First-principles data

Task: estimate the MS2 result for L10 MnNi.
Answer: volume 12.1 Å³/atom
As measured, it has a volume of 11.89 Å³/atom (diffraction).

Task: estimate the DFT-HSE06 result for Ba2Sb2O5 in No. 14.
Answer: elastic Debye temperature 248.7 K

Task: estimate the GFN1-xTB (tight binding) result for Ti5VC3N3 in No. 156.
Answer: volume 9.1 Å³/atom

Task: estimate the DFT (LDA) result for wurtzite boron phosphide.
Answer: static dielectric constant 9.3
Experimentally, BP (phase not stated) has a static permittivity of 11 (zero frequency).

Task: estimate the HSE12s result for spinel nickel germanate (at a pressure of 12 GPa) (remark: without LO-TO splitting).
Answer: highest zone-center phonon frequency 855 cm-1

Q: What does DFT-PBEsol give for SrMoS4 in No. 88?
A: The hole mass (harmonic mean over directions) is 1.155 m_e, the shear modulus (Hill average) is 10.28 GPa, the Young's modulus (Hill average) is 28.29 GPa, the elastic constant C11 is 57.19 GPa and the elastic constant C12 is 30.96 GPa.

Q: What does DFT-PBEsol give for B3As2Sb in No. 44 (under biaxial strain of -1.2% in the (010) plane) (remark: doubtful)?
A: The mean electronic relative permittivity is 10.48, the mean lattice thermal conductivity at 300 K is 276.7 W/(m K), the mean lattice thermal conductivity at 300 K with a single isotope of each element is 330.2 W/(m K) and the long-wavelength refractive index (mean over directions) is 3.237.

Task: estimate the optB88-vdW result for SrIn2P2 in No. 166 (remark: without LO-TO splitting).
Answer: highest zone-center phonon frequency 268 cm-1